When orthorhombic Ca₂Hf₂SiCl₅ in Immm is calculated with GGA-PBEsol, the crystallographic density D_x is 4.805 g/cm^3, the average nearest-neighbor distance is 2.620 Å, the a-axis length is 3.835 Å, the cell length b is 7.363 Å, the c-axis lattice parameter is 15.73 Å and the Ca-site bond length averaged over the 7 nearest neighbours is 2.852 Å.
When wurtzite GaN in P63mc is calculated with optB88-vdW, the volume is 11.8 A^3/atom. When it is measured, the volume is 11.52 Å³/atom (diffraction).